According to r2SCAN+rVV10, the 197Au Mössbauer parameters of BaPtAuBiSb (space group P21/m, No. 11) has a quadrupole splitting ΔE_Q of Au of -0.71 mm/s, an electric field gradient (EFG) V_zz at gold nuclei of -6.71 ×10²¹ V/m² and an Au-site field-gradient asymmetry parameter of 0.01.
According to r2SCAN+U, Mn2GaCrO6 (space group P1) has a T_MF of 137 K.
At the r2SCAN level, Ba2Zn3Si4 (space group C2/m) shows an elastic stiffness C46 of -3.2 GPa.
According to r2SCAN+rVV10, I41md TaP(001) on I41/a CaMoO4(001) (remark: this method failed a lab check: work of separation) has a W_sep of 1.07 J/m^2.
According to r2SCAN + spin-orbit coupling, YFeSi (space group Pnma, No. 62) has a μ_orb of Y (spins ∥ b) of -0.003 μB, a μ_orb of Fe (spins ∥ b) of 0.061 μB, a local orbital moment on Y for spin quantisation along the a axis of -0.003 μB and a local orbital moment on Fe for spin quantisation along the a axis of 0.062 μB.
At the HSE06 level, a Cr-for-Hf substitution (CrHf) in glassy Hf–Si–O (16.7 at.% Hf, 16.7 at.% Si and 66.7 at.% O) (average over sites) (remark: this method failed its lab check; a learned potential made the glass) shows a (+/0) donor level above the valence band of 1.12 eV, a (+/0) donor level below the conduction band of 4.82 eV, a (0/−) acceptor level above the valence band of 2.41 eV, a (0/−) acceptor level below the conduction band of 3.53 eV, a (−/2−) double acceptor level above the valence band of 4.62 eV and a (−/2−) double acceptor level below the conduction band of 1.32 eV.
At the r2SCAN level, Y7Ir2Bi2 (space group Imm2, No. 44) shows an electric field gradient (EFG) V_zz at iridium nuclei of -23.4 ×10²¹ V/m², an Ir-site field-gradient asymmetry parameter of 0.94, a magnitude of C_Q(Ir) of 461 MHz and a highest zero-field quadrupole resonance frequency of the Ir nuclei of 262 MHz.
According to r2SCAN+rVV10, Pr6RhBr10 (space group P-1, No. 2) has a mean atomic volume of 34 A^3/atom.
According to r2SCAN + spin-orbit coupling, BaS3 (space group P21212, No. 18) (remark: The undoped crystal's own electrons and holes change the coefficient by 10 μV/K or more up to 10¹⁸ per cm³ at 900 K, and the second set's often at heavier doping and lower temperature too. Those values hang on the gap, and on giving electrons and holes the same relaxation time. r2SCAN usually makes a gap too narrow. HSE06 gives these bands a gap of 1.98 eV) has an intrinsic carrier concentration at 600 K of 7.8e+14 cm⁻³.
According to r2SCAN+rVV10, RuB2(110) (Pmmn) grown on Pb2ZrTiO6(100) (I4mm) [perovskite (110)] has an interface dipole barrier of 2.01 eV.
At the r2SCAN level, VCrFeGa (space group F-43m, No. 216) shows a V atomic magnetic moment μ(V) of -1.44 μB, a Cr atomic magnetic moment μ(Cr) of 2.75 μB, a Fe atomic magnetic moment μ(Fe) of 2.49 μB and a Ga atomic magnetic moment μ(Ga) of -0.04 μB.
As measured, ZrCl3 (P63/mcm) has a = 6.383, c = 6.139 Å. According to r2SCAN, ZrCl3 (space group P63/mcm, No. 193) has a unit-cell parameter a of 6.587 angstrom and a c-axis lattice parameter of 6.044 angstrom.
At the r2SCAN+rVV10 level, 6H SiC(0001)B on I41/amd GdVO4(110) shows a W_sep of 1.44 J/m^2, a shortest nearest-neighbour distance across the interface of 1.65 angstrom and an interface dipole barrier of 0.01 eV.
According to r2SCAN, Mg2Pd2Au (space group C2/m) has an electric field gradient (EFG) V_zz at gold nuclei of 15.7 ×10²¹ V/m², an Au-site field-gradient asymmetry parameter of 0.69, a magnitude of C_Q(Au) of 208 MHz and a highest zero-field quadrupole resonance frequency of the Au nuclei of 112 MHz.
At the r2SCAN level, Sr3Au (space group P4/mmm) shows a total magnetic moment per atom of 0.0 Bohr magnetons per atom.
At the r2SCAN + spin-orbit coupling level, Ca2FeSbO6 (space group I4/m) shows a magnetic anisotropy energy density of -0.23 MJ/m³ and a magnetic anisotropy ΔE of -0.17 meV per magnetic atom.
At the r2SCAN level, RbIrCdIn2 (space group P4/mmm, No. 123) shows an electric field gradient (EFG) V_zz at iridium nuclei of -0.53 ×10²¹ V/m² and an Ir-site field-gradient asymmetry parameter of 0.00.
According to r2SCAN with HSE06 band edges, a S-for-N substitution (SN) in ZnAlON (space group Pmc21, No. 26) (reservoirs: phases into which the host would decompose) has an energy of formation for net charge +1 with the electron chemical potential at the VBM of 0.24 eV.
At the r2SCAN level, the 197Au Mössbauer parameters of Eu7Au3 (space group P63mc, No. 186) shows a quadrupole splitting ΔE_Q of Au of 1.43 mm/s, an electric field gradient (EFG) V_zz at gold nuclei of 13.5 ×10²¹ V/m² and an Au-site field-gradient asymmetry parameter of 0.05.
According to r2SCAN + spin-orbit coupling, MgOs3B4 (space group Cmcm, No. 63) (remark: The undoped crystal's own electrons and holes change the coefficient by 10 μV/K or more up to 10²¹ per cm³ at 300 K, up to 10²¹ at 600 K and up to 10²¹ at 900 K, and the second set's often at heavier doping and lower temperature too. Those values, of which some even have their sign reversed, hang on the overlap, and on giving electrons and holes the same relaxation time. r2SCAN can close a real gap. HSE06 gives these bands no gap) has a S_undoped(900 K) of 1 μV K⁻¹.
According to r2SCAN + spin-orbit coupling, calcite-type FeBO3 has an orbital moment per Fe atom (M ∥ c) of 0.016 μB and a local orbital moment on Fe for spin quantisation along the a axis of 0.016 μB.
At the r2SCAN + spin-orbit coupling level, Rh8Zn5B4 (space group Cmmm, No. 65) (remark: The undoped crystal's own electrons and holes change the coefficient by 10 μV/K or more up to 10²¹ per cm³ at 300 K, up to 10²¹ at 600 K and up to 10²¹ at 900 K, and the second set's often at heavier doping and lower temperature too. Those values hang on the overlap, and on giving electrons and holes the same relaxation time. r2SCAN can close a real gap) shows an undoped thermopower at 300 K with ∇T along c of 6 μV K⁻¹.
At the r2SCAN+rVV10 level, the 193Ir Mössbauer spectrum of La5IrS4 (space group I4/m) shows a quadrupole splitting ΔE_Q of Ir of -5.49 mm/s, an electric field gradient (EFG) V_zz at iridium nuclei of -35.6 ×10²¹ V/m² and an Ir-site field-gradient asymmetry parameter of 0.00.
At the r2SCAN+rVV10 level, Cu2HgGeTe3S (space group Cm, No. 8) shows a S a-axis RMS displacement at 298 K of 0.106 angstrom, a root-mean-square displacement of sulfur atoms along b at 298 K of 0.109 angstrom and an rms vibrational amplitude of sulfur in the c direction at 298 K of 0.101 angstrom.